Calculated properties

According to r²SCAN+D3(BJ), ZnInGaS4 (I-4) has a volume per atom of 22.0 Å³/atom.

According to r²SCAN+rVV10, NiPd2O4 (Cmmm) has a formation energy per atom of -0.54 eV/atom.

According to M06-SX, CuSn2 (Fm-3m) has a calculated band gap of 0.00 eV.

At the r²SCAN+D3(BJ)-ATM level, RuBiSe (P21/c) (remark: doubtful: it includes the strain energy of another functional's geometry) shows a formation energy per atom of -0.32 eV/atom.

According to r²SCAN+rVV10, Pd4PtAg4 (I4/mmm) has a calculated band gap of 0.00 eV.

At the r²SCAN+rVV10 level, PdAlO2 (R-3m) shows a volume per atom of 10.3 Å³/atom.

At the r2SCAN level, BaIn2Ga2 (I4/mmm) ((110) biaxial strain, ε = +3.6%) shows an out-of-plane strain normal to (110) of -2.030 %.

According to PBEsol, calcium metaantimonate (C2/m) has a lowest zone-centre optic mode frequency (negative when imaginary) of 143.4 cm⁻¹, an ε∞ (isotropic average) of 3.854 and a n∞ (orientational average) of 1.963.

At the r²SCAN+SOC level, Cu2ZnPbS2Se2 (Fmm2) shows a volume per atom of 22.2 Å³/atom.

At the r²SCANh level, AcInTe2 (P21/m) shows a calculated direct gap Eg,dir of 1.985 eV.

According to r²SCAN+SOC, CdZnSi2Sb4 (I-4) has a volume per atom of 28.9 Å³/atom.

At the HSE06 level, potassium aurate (C2/m) shows a calculated direct gap Eg,dir of 3.572 eV.

According to TM, orthorhombic germanium monosulfide (-0.8% uniaxial deformation along [001]) has a calculated band gap of 1.17 eV. When unstrained GeS (Pnma) is measured, the band gap is 1.6 eV.

At the LDA level, sodium tetraiodoaluminate (I-4) shows a volume per atom of 40.1 Å³/atom. When NaAlI4 (Pnma) is measured, the volume is 41.29 Å³/atom (diffraction).

According to B3PW91, Lu2C3N6 (C2/m) (on the lattice of Y2C3N6) has a calculated band gap of 4.02 eV.

According to MACE-MPA-0 (machine-learned potential), MoCuAl4 (P4/mmm) (remark: doubtful: it relaxed to a cell whose proportions differ from the given one's by over 8%) has a lowest zone-centre optic mode frequency (negative when imaginary) of 132.3 cm⁻¹.

At the r2SCAN level, In2AlP3 (P63mc) shows a lowest zone-centre optic mode frequency (negative when imaginary) of 38.03 cm⁻¹, an average lattice thermal conductivity at 300 K of 34.37 W/(m·K), a phonon thermal conductivity κph in the plane normal to c at 300 K of 38.98 W/(m·K), a c-axis lattice thermal conductivity at 300 K of 25.16 W/(m·K) and a κl,avg (300 K, no isotope scattering) of 34.51 W/(m·K).

At the r2SCAN level, MgCd5Te6 (C222) shows an ε(0) of 10.0.

According to PBEsol, MgScAu2 (P63/mmc) has a lowest zone-centre optic mode frequency (negative when imaginary) of 49.00 cm⁻¹, an e-ph resistivity at 300 K (I ∥ ab) of 20.89 μΩ cm, a 300 K lattice-scattering resistivity along c of 23.99 μΩ cm, an electron-phonon coupling constant λ of 0.345 and an electron mean free path λ (300 K) of 6.292 nm.

According to r2SCAN, scandium tribromide (Pm-3m) has a mass density of 3.219 g/cm³, a mean NN distance of 2.638 Å, a lattice parameter a of 5.276 Å and an average Br-site bond length (2 nearest neighbors) of 2.638 Å. In experiments on ScBr3 (R-3), the density is 3.91 g/cm³ (293 K).

According to HSE06, CaAlPO (P63mc) has a calculated direct gap Eg,dir of 3.936 eV.

According to r2SCAN, Li2CoSnO4 (P2/m) has a magnetic moment per atom of 0.38 Bohr magnetons per atom.

At the BEEF-vdW level, Au3Li (P4/mmm) (keeping the Au3Zn lattice) shows a lowest zone-centre optic mode frequency (negative when imaginary) of 52.26 cm⁻¹.

At the r2SCAN level, BaPb2V6O18 (C2) (remark: without LO-TO splitting) shows an ω_max(Γ) of 983 cm⁻¹.

At the PBEsol level, La4Ni3PtZn2 (Cm) shows a compression modulus of 86 GPa.

According to r2SCAN, ScZrGa4 (F-43m) has an electronic DOS in a window of about ±0.2 eV centered on the Fermi energy of 0.398 states/eV per atom, a direction-averaged Drude plasma frequency of 2.492 eV and a product of resistivity and electron mean free path, averaged over directions of 27.02 10⁻¹⁶ Ω m².

According to AM05, SnZrCl6 (R-3) (keeping the SnZrBr6 lattice) has a calculated direct gap Eg,dir of 2.518 eV.

According to mBEEF, HfZrSnSe6 (P312) has a calculated band gap of 0.30 eV.

According to rev-vdW-DF2, GaBP2 (R3m) (+3% uniaxial deformation along [1-100]) has a volume per atom of 16.3 Å³/atom.

According to r2SCAN, Ca4Zr3O10 (I4/mmm) has a lowest zone-centre optic mode frequency (negative when imaginary) of -166.4 cm⁻¹.

According to PBEsol, NaLa2AgTe4 (P2/m) (remark: doubtful) has an average electron effective mass of 0.47 m₀.

According to evGW0@r²SCAN, AuHS (Aem2) (remark: doubtful: the step to a band edge, which was taken from another method's bands, may not hold here) has a calculated band gap of 2.84 eV.